DFT results

formula & space group & case & theory & result & expt. \\
\hline
Cd5SSeTe3 & Cm & - & PBE0 & calculated E$_{g}$^dir 1.818 eV & - \\
tetragonal K$_{4}$WO$_{5}$ & I4 & - & HSE06 & calculated E$_{g}$^dir 4.780 eV; single-crystal elastic constant C11 32.87 GPa; single-crystal elastic constant C12 25.17 GPa; single-crystal elastic constant C13 22.92 GPa; single-crystal elastic constant C33 39.11 GPa; single-crystal elastic constant C44 21.38 GPa & - \\
tetragonal La$_{2}$AsPO$_{8}$ & I$\bar{4}$ & uniaxial [100] strain of +1% & HSE06 & calculated E$_{g}$^dir 6.537 eV; E$_{strained}$ − E$_{unstrained}$ 0.435 meV/atom; stress along the uniaxial loading direction (positive for tension) 1.108 GPa & - \\
cubic SnHg$_{3}$S$_{4}$ & P$\bar{4}$3m & (001) plane strained biaxially by -1% & r2SCAN+SOC & calculated E$_{g}$^dir 1.158 eV & - \\
Bi2TeSe2 & C2/m & - & HSE06+D3(BJ) & calculated E$_{g}$^dir 0.754 eV & Bi2TeSe2 (alloy, R-3m): band gap 0.25 eV (ARPES at 10-80 K) \\
MgCdSe2 & P-3m1 & - & r2SCAN-L & calculated E$_{g}$^dir 1.182 eV & - \\
orthorhombic C$_{2}$HCl$_{5}$ & Pnma & at 1 gigapascals & rVV10 & calculated E$_{g}$^dir 4.114 eV & - \\
InGeTe3 & R-3 & -3% biaxial strain in the (0001) plane & PBEsol+D3(BJ) & calculated E$_{g}$^dir 0.344 eV & - \\
orthorhombic carbon ditelluride (CTe$_{2}$) & Pbcn & (001) plane strained biaxially by +1.2% & r2SCAN+D3(BJ) & calculated E$_{g}$^dir 1.149 eV & - \\
tetragonal Li$_{2}$SrNb$_{2}$O$_{7}$ & I4/mmm & - & GW (G₀W₀@PBE) & calculated E$_{g}$^dir 3.486 eV & - \\
rhombohedral Na$_{5}$InF$_{8}$ & R$\bar{3}$m & initialized in the C2/m phase & HSE06 & calculated E$_{g}$^dir 6.710 eV; 50th-percentile optical transition energy 16.00 eV; energy per atom referenced to the R$\bar{3}$m structure 0.04 meV/atom & - \\
orthorhombic Li$_{2}$BaPH & Cmcm & - & GW (G₀W₀@HSE06) & calculated E$_{g}$^dir 2.435 eV & - \\
double perovskite tricalcium tungstate & - & (100)-plane biaxial strain: +1.5%, cell clamped out of plane & GLLB-SC & calculated E$_{g}$^dir 5.751 eV & - \\
orthorhombic C$_{2}$H$_{2}$N$_{2}$O & Pnma & at 1 gigapascals & B1WC & calculated E$_{g}$^dir 5.285 eV & - \\
tetragonal Mg$_{2}$SnSiAs$_{4}$ & I$\bar{4}$ & (100) plane strained biaxially by -2% & HSE06 & calculated E$_{g}$^dir 1.979 eV; 50th-percentile optical transition energy 4.840 eV; E$_{strained}$ − E$_{unstrained}$ 5.524 meV/atom; half-trace of the in-plane stress tensor (compression negative) -1.768 GPa & - \\
monoclinic C$_{4}$O$_{6}$ & P2$_{1}$/c & - & r2SCAN+D3(BJ) & calculated E$_{g}$^dir 3.881 eV & - \\
rhombohedral perovskite BiAlO$_{3}$ & - & - & PBEsol & calculated E$_{g}$^dir 2.924 eV & - \\
rhombohedral Pb$_{3}$HgS$_{2}$Se$_{2}$ & R3m & - & PBEsol & calculated E$_{g}$^dir 0.822 eV & - \\
cubic CsRbCu$_{2}$H$_{4}$ & F$\bar{4}$3m & - & r2SCAN-L & calculated E$_{g}$^dir 2.096 eV & - \\
SrBi2S6 & P-31m & - & r2SCAN & calculated E$_{g}$^dir 0.383 eV & - \\
halite (common salt) & - & - & GW (G₀W₀@PBE) & calculated E$_{g}$^dir 8.038 eV & band gap 9.0 eV (approximate, optical absorption) \\
YAlO3 & Pnma & - & LMBJ & calculated E$_{g}$^dir 6.846 eV & - \\
Rb3SbF6 & R3 & -2% biaxial strain in the (0001) plane & mBJ & calculated E$_{g}$^dir 5.995 eV & - \\
tetragonal W$_{3}$MoO$_{12}$ & I4mm & at 3 gigapascals & r2SCAN & calculated E$_{g}$^dir 0.705 eV & - \\